Calculated properties

GGA-PBEsol predicts that chalcopyrite CuGaSe$_{2}$ has a volume of 21.5 Å^3/atom. In experiments on it, the volume is 21.76 Å³/atom (293 K, diffraction).
SevenNet-0 (machine-learned potential) predicts that Zn$_{2}$GeSiN$_{4}$ [Pc, No. 7] has a G$_{Hill}$ of 91.69 GPa, a Young's modulus E in the Hill approximation of 234.4 GPa, a VRH Poisson's ratio of 0.279, a polycrystalline longitudinal sound velocity of 7.467 km/s, a speed of sound (shear waves, polycrystal) of 4.137 km/s and a Debye temperature derived from elastic moduli of 614.4 K.
GGA-PBEsol gives ordered In$_{0.25}$Al$_{0.75}$N [Cm, No. 8] (ε_[001] = +1%, uniaxial) (remark: doubtful) an orientationally averaged effective hole mass (harmonic average) of 0.764 m_0.
DFT-LDA gives LaScO$_{3}$ [P3m1, No. 156] a ΔE$_{f}$ of -3.70 eV per atom.
HSE06@PBE predicts that ordered AlSe$_{0.5}$S$_{0.5}$ [P$\bar{6}$m2, No. 187] has a theoretical energy band gap of 1.99 eV.
DFT-LDA predicts that GaAlO$_{3}$ [R3c, No. 161] (+1% biaxial (0001) strain at constant perpendicular cell length) has an orientationally averaged effective hole mass (harmonic average) of 1.536 m_0 and a mean biaxial stress (tension positive) of 6.060 GPa.
PBE+D3 predicts that GeSSe [P3m1, No. 156] has a ΔE$_{f}$ of -0.21 eV per atom.
GGA-PBEsol gives alpha-quartz SiO$_{2}$ (-0.5% (0001) biaxial strain) a volume of 12.7 Å^3/atom. When unstrained SiO2 (P3221) is measured, the volume is 13.03 Å³/atom (diffraction).
GGA-PBEsol gives Yb2SO [P4/mmm] (-1% biaxial strain in the (001) plane) a volume of 17.2 Å^3/atom.
HSE03 predicts that Cs$_{2}$PbGeCl$_{6}$ [P4/mmm, No. 123] has a theoretical direct band gap of 1.890 eV.
GGA-PBEsol gives Pb$_{2}$ZrTiO$_{6}$ [Fm$\bar{3}$m, No. 225] (remark: doubtful) an electron effective mass m* of 0.71 m_0.
GGA-PBE predicts that zinc-blende MnTe (under 3 GPa) has a total magnetic moment per atom of 2.42 Bohr magnetons per atom.
r²SCAN predicts that GeWO$_{5}$ [I4mm, No. 107] (remark: doubtful) has an electron effective mass m* of 1.07 m_0.
DFT-LDA gives Bi$_{2}$Se [P$\bar{3}$m1, No. 164] (+2.4% (10$\bar{1}$0) biaxial strain) an electronic DOS in a window of about ±0.4 eV centered on the Fermi energy of 0.428 states/eV per atom.
GFN1-xTB (tight binding) gives GeSi$_{2}$N$_{4}$ [R3m, No. 160] (ε_[0001] = +1.5%, uniaxial) a theoretical direct band gap of 2.802 eV.
GGA-PBEsol gives ZrN [F$\bar{4}$3m, No. 216] a theoretical energy band gap of 0.00 eV. In experiments on ZrN (phase not stated), the band gap is 0 eV (metallic, no gap).
GGA-PBE gives Co22B6Sb [Fm-3m] a cell length a of 10.50 Å.
PET-OMAD-S+D3(BJ) (machine-learned potential) predicts that cristobalite-type BAsO$_{4}$ [I$\bar{4}$, No. 82] (ε_[110] = +2%, uniaxial) (remark: without LO-TO splitting) has a highest phonon wavenumber at q = 0 (without LO–TO splitting) of 921 cm⁻¹.
PET-OMat-S (machine-learned potential) gives CrSb$_{2}$ [Fdd2, No. 43] (-3% (010) biaxial strain) an energy relative to the unstrained structure of 12.84 meV/atom and a mean biaxial stress (tension positive) of -2.506 GPa.
GGA-PBE predicts that W4GaSe8 [F-43m] (remark: doubtful: it includes the strain energy of another functional's geometry) has a ΔE$_{f}$ of -0.41 eV per atom.
GGA-PBE predicts that Tl2BiAsSnS6 [P3] has a theoretical direct band gap of 0.929 eV.
GGA-PBEsol predicts that Sr$_{2}$TiSnO$_{6}$ [P4/mmm, No. 123] (under 3 GPa) has a lowest q = 0 optical phonon frequency ν$_{opt}$ (minus sign if imaginary) of -165.4 cm⁻¹.
HSE06@PBE gives NaNbN$_{2}$ [R$\bar{3}$m, No. 166] (+3% (0001) biaxial strain) a theoretical direct band gap of 2.474 eV.
GGA-PBEsol predicts that a 2D form of TaSnS$_{4}$ (uniaxial strain ε$_{yy}$ = +1.5%, y in-plane and ⊥ shortest lattice vector) has an electronic DOS in a window of about ±0.2 eV centered on the Fermi energy of 0.415 states/eV per atom, an energy relative to the unstrained structure of 1.756 meV/atom and an in-plane uniaxial stress (+ tensile, − compressive) of 1.029 N/m.
r2SCAN+D3(BJ) gives GaS [P$\bar{6}$m2, No. 187] an orientationally averaged effective hole mass (harmonic average) of 0.423 m_0.
MACE-MPA-0 (machine-learned potential) gives Ta$_{3}$Ni$_{3}$Ge$_{2}$Si [P$\bar{6}$, No. 174] a ΔE$_{f}$ of -0.45 eV per atom.
GGA-PBEsol gives AgCuSn [I4mm, No. 107] (under 16 GPa) a volume of 15.3 Å^3/atom.
MACE-MPA-0 (machine-learned potential) gives ordered Ge$_{0.5}$Si$_{2.5}$N$_{4}$ [Pm, No. 6] (+0.8% (010) biaxial strain) a volume of 11.0 Å^3/atom.
GGA-PBEsol gives ordered CoAl$_{0.5}$Ga$_{0.5}$ [Fm$\bar{3}$m, No. 225] a theoretical energy band gap of 0.00 eV.
r²SCAN predicts that NbMoO$_{5}$ [I4mm, No. 107] has an electronic DOS in a window of about ±0.2 eV centered on the Fermi energy of 0.279 states/eV per atom.
rVV10 predicts that ordered WSe$_{0.25}$Te$_{1.75}$ [P3m1, No. 156] has a bulk modulus of 42 GPa.
GGA-PBEsol predicts that Cu2GaAl3 [Pmmm] (remark: doubtful: it includes the strain energy of another functional's geometry) has a ΔE$_{f}$ of -0.01 eV per atom.